DFT results

When Pb3Nb2O8 (R-3m) is calculated with evGW0@r2SCAN, the calculated bandgap is 4.01 eV. Experimentally, Pb3Nb2O8 (phase not stated) has a band gap of 2.72 eV.
When Ga2BP3 (Cmc2_1) is calculated with r²SCAN, the calculated bandgap is 1.42 eV.
We ran WC on ordered Mg0.5Zn0.5S (R3m) and found that its calculated bandgap is 2.31 eV.
When NaLa2TaS4O2 (P1) is calculated with HSE06, the calculated bandgap is 2.46 eV.
We ran DSH on scheelite-type lead(II) tungstate (I41/a symmetry prior to optimization) and found that its calculated bandgap is 5.25 eV. In the lab, it shows an optical gap of 4.2 eV (room-temperature reflectance maximum).
We ran HSE06 on potassium dichloroiodate(I) (KICl2) (C2/c) and found that its calculated bandgap is 3.37 eV.
When CaAl2Te4 (P4/nbm) ((001) in-plane biaxial strain of +0.5%) is calculated with HSE06, the calculated bandgap is 1.99 eV.
We ran DD-RSH-CAM on Li2BaZrO4 (I-42m) and found that its calculated bandgap is 7.21 eV.
We ran LDA on stannite-type CZGSe ((001) in-plane biaxial strain of +2%) and found that its calculated bandgap is 0.00 eV. Experimentally, unstrained Cu2ZnGeSe4 (phase not stated) has a band gap of 1.63 eV (direct).
When Nb4Rh4Sn3Sb (P-43m) ((111) in-plane biaxial strain of +0.5%) is calculated with HSE06, the calculated bandgap is 0.00 eV.
We ran HSE06 on TaNiCu2 (P4/mmm) (fixed TaNiAl2 cell) and found that its calculated bandgap is 0.00 eV.
We ran PBEsol on ordered Hf0.5Ti1.5Ge (Fmm2) and found that its calculated bandgap is 0.00 eV.